Simulation summary

NiP (space group Cmcm); r²SCAN; cell volume per atom 12.7 Å³ per atom [experimental value: NiP (Pbca): volume = 12.72 Å³/atom (diffraction)]
Cd2 H1 Nd2 Sr2 (space group I-4); a learned potential, on a structure that the potential relaxed and DFT didn't; equilibrium volume V0 from ML force field relaxation only (no DFT relaxation) 29.19 Å³ per atom; MLIP formation energy (MLIP-relaxed structure, no DFT relaxation) -0.279 eV/atom; MLIP energy above competing phases (MLIP-relaxed structure, no DFT relaxation) 53 meV/atom
InAlO3 (space group R3c); HSE06 with spin-orbit coupling where it matters, at 300 K; electron density-of-states effective mass (HSE06) 0.32 m_e
Ag1 S8 Ta4 (space group P63mc); r²SCAN (remark: the magnetic order is undecided); magnetic moment per atom 0.00 Bohr magnetons per atom
Ce2Y2UO10 (space group R-3m); r²SCAN; B0 183 GPa
Ba1 Nb2 O4 (space group Cmm2); r2SCANh; cell volume per atom 14.2 Å³ per atom
Co1 Ge2 Sm1 (001) surface (space group Cmcm), ISPIN = 1; r²SCAN; surface energy σ 1.25 J/m^2
H4 Mg1 O8 V2 (space group C2); HSE; calculated minimum direct energy gap 4.01 eV
Ge1 Si1 Zr1 (001) surface (space group Cmcm); GGA-PBEsol; work function 4.21 eV
Ti6Ru7Al (space group R-3); r²SCAN; magnetic moment per atom 0.00 Bohr magnetons per atom
zinc-blende beryllium oxide; r²SCAN; heat of formation -2.96 eV/atom [experimental value: BeO (P63mc): formation enthalpy = -610 kJ/mol, or -3.16 eV/atom (298 K)]
La2 O6 W1 (131) surface (space group Ccce); r²SCAN; surface energy σ 0.63 J/m^2
Ag2CrO4 (space group Fddd), (113) surface, no spin; r²SCAN; surface energy σ 0.37 J/m^2
Ba6 O8 Ru1 (space group I4/mmm); r²SCAN; B0 93 GPa
tristrontium silicate (Sr3SiO5) (space group P4/ncc); an estimate of Ce³⁺'s light (r2SCAN+U ΔSCF and a learned potential's force constants, scaled to measurement); predicted energy of the 5d–4f luminescence of Ce³⁺ 2.57 eV
L12 triiron aluminide; r²SCAN; heat of formation -0.17 eV/atom [experimental value: Fe3Al (Fm-3m): formation enthalpy = -78 kJ/mol (assessed experimental data)]
B1 C1 Sc1 (11-24) surface (space group P63/mmc); r²SCAN; work function 3.15 eV
Li1 Pd2 Zr3 (space group Fd-3m); a learned potential, on a structure that the potential relaxed and DFT didn't; equilibrium volume V0 from ML force field relaxation only (no DFT relaxation) 18.01 Å³ per atom; MLIP formation energy (MLIP-relaxed structure, no DFT relaxation) -0.376 eV/atom; MLIP energy above competing phases (MLIP-relaxed structure, no DFT relaxation) 110 meV/atom
chalcopyrite magnesium germanium phosphide; HSE; calculated minimum direct energy gap 2.07 eV [experimental value: MgGeP2 (sphalerite, F-43m): band gap = 2.0 eV]
Bi3 S6 Sb1 (space group P21/m); r2SCAN+rVV10; B0 42 GPa
Li1 Na3 O12 P4 (space group C2); HSE; calculated E_gap 7.38 eV
Mg2 Mn3 O8 (space group R-3m); r²SCAN; max. atomic moment 2.56 μB; magnetisation μ0M 0.00 T; min(E_non-FM) − EFM -1 meV per magnetic atom
Au3 N4 Nb8 (0001) surface (space group R3m), slab: large; learned potential, on a structure that it relaxed and DFT didn't; MLIP adsorption energy of CO at the MLIP-relaxed geometry, without DFT relaxation -0.51 eV
Ba2 Ga2 In2 O3 Sc8 (001) surface (space group I4/mmm); r²SCAN; work function 1.80 eV